DFT results

compound; symmetry; system; method; remark; volume [Å³/atom]; experiment
tetragonal ordered Zr₀.₇₅Hf₀.₂₅O₂; P4/mmm; at a pressure of 3 GPa; r2SCAN+SOC; -; 10.8; -
monoclinic ordered Ga₀.₅Al₀.₅P₀.₂₅As₀.₇₅; Cm; -; PBEsol; -; 22.1; -
hexagonal Sn; P6₃/mmc; -; GFN1-xTB (tight binding); -; 34.5; Sn (I41/amd): volume = 27.06 Å³/atom (298 K, diffraction)
orthorhombic In₁₁Nd₅Ni₆; Cmmm; -; PBE; -; 21.6; -
rhombohedral MoN₂Zr; R3̄m; -; PBEsol; -; 10.8; -
orthorhombic CoCuFePd; Pmmm; under biaxial strain of -1.5% in the (001) plane; PET-OMat-S (machine-learned potential); -; 12.4; -
Sn2Si; P3m1; -; rSCAN; -; 29.7; -
monoclinic ordered PbSe₀.₄Te₀.₆; C2/m; under biaxial strain of -1% in the (001) plane; LDA; -; 29.6; -
orthorhombic Mo₂P₄TaW; Pmm2; under biaxial strain of +0.8% in the (001) plane; PET-OMat-S (machine-learned potential); -; 15.0; -
zinc-blende FeN; F-43m; -; LDA; -; 8.9; volume = 9.99 Å³/atom (diffraction)
tetragonal S₂Sn; I4/m; -; PBEsol; -; 26.5; -
monoclinic ordered Nb₂Sb₀.₅As₀.₅Bi; Pc; -; PBEsol; -; 20.7; -
cubic NaTaO3; Pm-3m; +2% biaxial strain in the (001) plane; SevenNet-0 (machine-learned potential); -; 13.0; unstrained NaTaO3 (Pm-3m): volume = 12.15 Å³/atom (diffraction)
rhombohedral ordered Mg₀.₇₅Zn₀.₂₅O; R3̄m; under biaxial strain of -2% in the (0001) plane; PBE; -; 9.4; -
Au₂O in the cuprite structure; -; -; PBEsol; doubtful; 17.1; -
orthorhombic As₂Pt₃Zn₃; Pmm2; -; PET-OMat-S (machine-learned potential); -; 16.1; -
rhombohedral Ag₄Cr₃FeO₈; R3̄m; -; PBE+U; -; 11.8; -
LiInO2; I41/amd; +3.6% biaxial strain in the (001) plane; PBEsol; -; 11.2; -
YSc2Al2N5; R3m; -; PBE; -; 10.9; -
BaZr3O6; P4/mmm; -; PBEsol; -; 13.9; -
trigonal ordered W₀.₅Mo₀.₅S₁.₅Se₀.₅; P3m1; under biaxial strain of -2% in the (0001) plane; GFN1-xTB (tight binding); -; 17.1; -
La3ScAl2O9; P4/mmm; -; PET-OMat-S (machine-learned potential); -; 11.9; -
beta-BiI; -; +1.5% uniaxial strain parallel to [100]; PBE+D3(BJ); -; 39.6; unstrained BiI (C2/m): volume = 39.78 Å³/atom (diffraction)
rhombohedral ordered Ga₀.₄Al₀.₆P₀.₂Sb₀.₈; R3m; under biaxial strain of +1% in the (0001) plane; r²SCAN; -; 27.7; -
SiO2; Fd-3m; -1% biaxial strain in the (110) plane; BKS (force field); -; 16.8; unstrained SiO2 (Fd-3m): volume = 15.04 Å³/atom (diffraction)
FeCo4; I4/mmm; +2% uniaxial strain along [100]; MACE-MPA-0 (machine-learned potential); -; 11.3; -
Al5N2PAs2; R3m; -; PET-OMAD-S (machine-learned potential); -; 16.9; -
trigonal ordered ZnS₀.₅Se₀.₅; P3m1; -; PET-OMat-S (machine-learned potential); -; 21.9; -
trigonal PtS₂; P3̄m1; under biaxial strain of +0.8% in the (0001) plane; PET-MAD-S 1.6+D3(BJ) (machine-learned potential); doubtful: it relaxed to a cell whose proportions differ from the given one's by over 8%; 18.6; unstrained PtS2 (P-3m1): volume = 18.26 Å³/atom (diffraction)
calcite BLuO₃; -; under biaxial strain of +2% in the (0001) plane; r²SCAN; -; 11.5; unstrained BLuO3 (R-3c): volume = 11.31 Å³/atom (diffraction)
β-LiAl; Fd-3m; -; r²SCAN; -; 16.1; -
trigonal ordered Sc₀.₂₅Ga₀.₂₅Al₀.₅N; P3m1; P3m1-ordered, unlike-pair fraction 40%; MACE-MPA-0 (machine-learned potential); -; 11.8; -